When undoped ZnSnO3 (R-3) is measured, the optical gap is 3.7 eV (at an unstated temperature, by optical absorption). When an iron dopant on a zinc site (FeZn) in ilmenite-type ZnSnO3 (R-3) (1 out of 8) is calculated with hybrid DFT (HSE06) (remark: doubtful), the calculated largest eigenvalue gap in the neighborhood of the Fermi level is 1.721 eV.
When Sn substituting for Ir in TiIrSi (Pnma) (1 in 8) is calculated with DFT-PBEsol, the energy of substitution is 2.9 eV.
When orthorhombic intermetallic Nb3V2W3 (Cmmm) is calculated with DFT-PBEsol, the volume per atom is 16 Å3/atom.
When a (11-20) slab of hexagonal Ti2PBi (P63/mmc) (3.6 Å slab) is calculated with DFT (r2SCAN), the DOS near EF (about ±0.2 eV) is 0.684 states/eV per atom.
We ran WC on a silicon dopant on an aluminum site (SiAl) in tetragonal intermetallic Y3ZnAl2 (P4/mmm) (1 out of 8) and found that its DOS near EF (about ±0.4 eV) is 0.572 states/eV per atom.
We ran optPBE-vdW on a neutral Cu interstitial in LaCu2Ga3 (P6/mmm) (36-atom cell, from the pure elements) (remark: doubtful: it includes the strain energy of another functional's geometry) and found that its E_form is 2.1 eV.
When a tungsten dopant on a calcium site (WCa) in triclinic CaGe2O5 (1 out of 4) is calculated with PBEsol0 (remark: doubtful: the cell isn't fully relaxed), the calculated largest eigenvalue gap in the neighborhood of the Fermi level is 2.354 eV, the calculated HOMO-LUMO gap is 0.000 eV, the net spin magnetisation per cell is 3 μ_B and the max. atomic spin moment ms is 1.594 μ_B.
When a 2D form of monoclinic WMo2Se4Te2 (Cm) (layer count 2) is calculated with rev-vdW-DF2 (remark: doubtful), the electron band mass is 0.61 mₑ.